## Sc$_{2}$InGaO$_{6}$ in P$\bar{3}$m1, -0.75% uniaxial strain along [0001]
r2SCANh results
calculated band gap: 3.33 eV

## Ge$_{5}$Sn in I$\bar{4}$m2, -0.75% uniaxial strain along [001]
DFT-LDA results
calculated band gap: 0.00 eV

## Co$_{2}$NiSi$_{6}$ in P$\bar{3}$m1, -1.5% biaxial strain in the (0001) plane
PET-OMat-S (machine-learned potential) results
strain energy E$_{s}$: 4.906 meV/atom
average in-plane stress (σ$_{xx}$ + σ$_{yy}$)/2 (tensile > 0): -4.009 GPa

## ZrCo2 in Fd-3m
AM05 results
density of states within about 0.2 eV of the Fermi energy: 1.241 states/eV per atom

## Ga$_{2}$TaNbN$_{4}$ in P$\bar{6}$m2, P-6m2 order with 40% unlike pairs
GGA-PBE results
lattice parameter a: 2.985 Å
cell length c: 10.61 Å
mass per unit volume: 9.519 g/cm^3
mean nearest-neighbour distance: 2.147 Å

## InS, freestanding sheet, -1% biaxial strain in its plane
r²SCAN results
ionization potential: 5.98 eV

## moschelite (HgI) in I4/mmm
r2SCAN+D3(BJ) results
lattice parameter a: 4.939 Å
cell length c: 11.77 Å
mass per unit volume: 7.576 g/cm^3
mean nearest-neighbour distance: 2.696 Å
smallest first-neighbour distance of mercury: 2.626 Å
maximum first-shell Hg–neighbour separation r$_{max}$: 2.767 Å
experiment: a = 4.93 Å (tetragonal), density = 7.7 g/cm³ (tetragonal, X-ray density)

## FeOCl-type TiNBr, +1.5% biaxial strain in the (001) plane
HSEsol results
calculated band gap: 1.39 eV

## Ga$_{3}$AlN$_{4}$ in Pm, at 10 GPa
HSE06@PBE results
calculated band gap: 4.14 eV
experiment: Al0.25Ga0.75N (alloy, amorphous): optical gap = 4.1 eV (film, from transmission cutoff near 300 nm, UV-visible transmission)

## rock-salt PbTe in Fm-3m
MS2 results
ν (Hill average): 0.246
polycrystalline longitudinal elastic wave velocity v$_{l}$: 3.131 km s⁻¹
v$_{t}$ (polycrystal): 1.818 km s⁻¹
Θ$_{D}$ (elastic): 186.4 K
experiment: Poisson's ratio = 0.26, longitudinal speed of sound = 2807 m/s, transverse speed of sound = 1600 m/s (NaCl type), Debye temperature = 130 K (calorimetric, average over 20-260 K)

## InGa$_{3}$Se$_{3}$S in P3m1
PBE+D3(BJ) results
remark: without LO-TO splitting
highest Γ-point phonon frequency: 313 1/cm

## 2H-WSe$_{2}$, +1.5% biaxial strain in the (0001) plane
PBE+D3(BJ) results
calculated band gap: 0.85 eV
experiment: unstrained WSe2 (2H, P63/mmc): band gap = 1.3 eV (time-resolved ARPES)

## hexagonal WSi$_{2}$
PET-OMat-S (machine-learned potential) results
bulk elastic modulus: 214 GPa
experiment: WSi2 (I4/mmm): bulk modulus = 222 GPa

## Ta$_{2}$W$_{2}$CN in P2/m, -1.5% uniaxial strain along [100]
GGA-PBEsol results
mean atomic volume: 12.7 Å³ per atom

## GdGaO3 in R3c
r²SCAN results
calculated band gap: 4.51 eV

## MgZnO$_{2}$ in P$\bar{6}$m2
WC results
mean atomic volume: 11.2 Å³ per atom

## Ca2PCl in P3m1
PET-MAD-S 1.6 (machine-learned potential) results
minimum optical phonon frequency ω$_{min}$ at the Γ point (imaginary modes negative): 99.25 1/cm

## NiZn in R-3m
LAK results
density of states within about 0.2 eV of the Fermi energy: 0.742 states/eV per atom
average Fermi velocity: 4.355 10⁵ m/s
E − E(P4/mmm): 132.3 meV/atom

## MgGd$_{3}$Co$_{8}$ in R3m
PBE+U results
lattice parameter a: 5.049 Å
cell length c: 24.83 Å

## MgCd$_{2}$Hg$_{3}$Se$_{6}$ in P3m1, +3% uniaxial strain along [1-100], other dimensions held
GGA-PBEsol results
mean nearest-neighbour distance: 2.651 Å
smallest first-neighbour distance of selenium: 2.604 Å
maximum first-shell Se–neighbour separation r$_{max}$: 2.689 Å

## Au4InAg in R3
PET-OMAD-S (machine-learned potential) results
mean atomic volume: 17.5 Å³ per atom

## CuPt-ordered InGaP$_{2}$, +2% biaxial strain in the (0001) plane
DFT-LDA results
minimum optical phonon frequency ω$_{min}$ at the Γ point (imaginary modes negative): 63.74 1/cm

## cubic Ag$_{2}$O, +2.4% shear strain between [001] and [110]
r²SCAN results
strain energy E$_{s}$: -0.037 meV/atom
shear stress component: -0.023 GPa

## Cd$_{2}$ZnS$_{2}$Se in P3m1
GGA-PBE results
mean atomic volume: 25.2 Å³ per atom

## LiBO$_{2}$ in P2$_{1}$/c, -0.75% uniaxial strain along [001]
GLLB-SC results
calculated band gap: 9.69 eV
experiment: unstrained LiBO2 (P21/c): optical gap = 7.56 eV (vacuum-UV transmission cutoff)

## Ca$_{2}$BiTaO$_{6}$ in I4/m, on the lattice of Pb2BiTaO6
DFT-LDA results
conduction-band effective mass: 0.64 m_e

## In$_{2}$Ga$_{3}$Sb$_{5}$ in R3m, +1% biaxial strain in the (0001) plane
GGA-PBE results
strain energy E$_{s}$: 1.529 meV/atom
average in-plane stress (σ$_{xx}$ + σ$_{yy}$)/2 (tensile > 0): 0.813 GPa

## SbVTe$_{4}$ in Pmn2$_{1}$, -2% biaxial strain in the (001) plane
PBE+D3(BJ) results
lattice parameter a: 3.535 Å
b lattice parameter: 6.314 Å
cell length c: 13.98 Å
mass per unit volume: 7.272 g/cm^3
mean nearest-neighbour distance: 2.772 Å
smallest first-neighbour distance of tellurium: 2.705 Å

## YTaO4 in P-4m2, at 3 GPa
GW (G₀W₀@PBE) results
calculated smallest valence-to-conduction band gap at the same k-point: 4.117 eV
experiment: YTaO4 (C2/c) at ambient pressure: optical gap = 5.0 eV (single crystal, absorption edge from Tauc plots of polarized transmittance)

## BaGa$_{2}$As$_{2}$ in P2$_{1}$/c, -1.2% biaxial strain in the (001) plane
GGA-PBE results
maximum first-shell As–neighbour separation r$_{max}$: 2.599 Å
strain component in the direction normal to (001): 1.101 %

## HgZnSe2 in P3m1
r²SCAN results
mean atomic volume: 26.0 Å³ per atom

## BaSrTiZrO$_{6}$ in F$\bar{4}$3m, -2.4% biaxial strain in the (001) plane
rigid-ion Morse (force field) results
strain energy E$_{s}$: 15.56 meV/atom
average in-plane stress (σ$_{xx}$ + σ$_{yy}$)/2 (tensile > 0): -8.130 GPa